Li2Si2O5 [Ccc2], +3% biaxial strain in the (001) plane | DFT (PBEsol) | lattice constant a 6.008 Å | lattice constant b 15.13 Å | lattice constant c 4.709 Å | density 2.328 g/cm³ | mean distance to the nearest neighbour 1.702 Å | shortest distance from Si to its first shell of neighbours 1.603 Å [experiment: Li2Si2O5 (Ccc2): a = 5.807, b = 14.582, c = 4.773 Å (293 K, diffraction, on the paper's own axes); unstrained Li2Si2O5 (orthorhombic, Ccc2): density 2.454 g/cm³]
Mo4S7Se [Cm] | r2SCAN+D3(BJ) | lattice constant a 25.46 Å | lattice constant b 3.185 Å | lattice constant c 5.514 Å | density 5.228 g/cm³ | mean distance to the nearest neighbour 2.409 Å | β of the conventional cell 102.5 °
ordered Mg0.2Zn0.8S [R3m], (0001)-plane biaxial strain: -3% | DFT (PBEsol) | lattice constant a 3.708 Å | lattice constant c 48.04 Å | density 3.885 g/cm³ | mean distance to the nearest neighbour 2.305 Å | shortest distance from S to its first shell of neighbours 2.296 Å | longest distance from S to its first shell of neighbours 2.444 Å
CrSBr, atomically thin sheet | DFT-LDA | lattice constant a 3.442 Å | lattice constant b 4.605 Å | mean distance to the nearest neighbour 2.375 Å | height between the outermost atoms 5.539 Å
AlGaIn2O6 [P-6m2] | DFT (PBEsol) | lattice constant a 3.293 Å | lattice constant c 11.98 Å | density 6.230 g/cm³ | mean distance to the nearest neighbour 1.964 Å | shortest distance from In to its first shell of neighbours 2.182 Å | longest distance from In to its first shell of neighbours 2.183 Å
Ga4C3 [R-3m] | DFT (PBEsol) | lattice constant a 3.366 Å | lattice constant c 26.22 Å | density 6.097 g/cm³ | mean distance to the nearest neighbour 2.005 Å
ZnCd2MgO4 [P3m1], (11-20)-plane biaxial strain: -1% | DFT (PBE) | lattice constant a 3.425 Å | lattice constant c 11.27 Å | density 5.428 g/cm³ | mean distance to the nearest neighbour 2.040 Å | shortest distance from Mg to its first shell of neighbours 1.958 Å | longest distance from Mg to its first shell of neighbours 2.063 Å
W2MoS9 [Cmmm], at 3 gigapascals | DFT (PBEsol) | lattice constant a 8.911 Å | lattice constant b 15.42 Å | lattice constant c 4.585 Å | density 3.965 g/cm³ | mean distance to the nearest neighbour 2.298 Å | shortest distance from W to its first shell of neighbours 2.293 Å